DFT results

- rhombohedral AlScN₂ in No. 166: PBEsol bulk modulus 233 GPa
- elpasolite FeNaK₂F₆: PBE+U volume 15.1 Å³/atom
- tetragonal Sn₅Cd₃O₈ in No. 99: PBEsol+D3 calculated band gap 0.00 eV
- trigonal Sn₂Ge₃C₇ in No. 156: PBEsol density of states within about 0.4 eV of the Fermi level 0.128 states/eV per atom
- tetragonal Ti₂ZnCaO₆ in No. 123: HSE06 calculated band gap 2.33 eV
- hexagonal zinc sulphide in No. 194: PBEsol (remark: without LO-TO splitting) highest zone-center phonon 293 cm-1 [experimental value: ZnS (F-43m): highest zone-centre phonon = 277 cm⁻¹ (Raman scattering at room temperature)]
- hexagonal GaInLa in No. 187, biaxially strained by +1.5% in the (101̄0) plane: PBEsol density of states within about 0.2 eV of the Fermi level 0.551 states/eV per atom, mean Fermi velocity 4.975 10⁵ m/s, energy relative to the unstrained cell 4.150 meV/atom, mean in-plane stress, positive in tension 1.800 GPa
- CoPtNi6 in Fm-3m: PET-OMat-S (machine-learned potential) longitudinal speed of sound in a polycrystal 5.455 km/s, transverse speed of sound in a polycrystal 2.948 km/s, elastic Debye temperature 433.9 K
- Na2LaNdO4 in I-4m2: r2SCAN+D4 largest spin moment on one atom 2.691 μB
- rhombohedral ZnMgO₂ in No. 166, biaxially strained by -3% in the (0001) plane: r2SCAN mean electronic relative permittivity 3.659
- orthorhombic hafnium silicate in No. 65: HSE06@PBE calculated smallest direct gap 3.707 eV
- orthorhombic lanthanum lutetium oxide in No. 62, under uniaxial strain of +3% in the [010] direction: PBE calculated smallest direct gap 4.574 eV [experimental value: LaLuO3 (Pnma): optical gap = 5.6 eV (at an unstated temperature, on a single crystal)]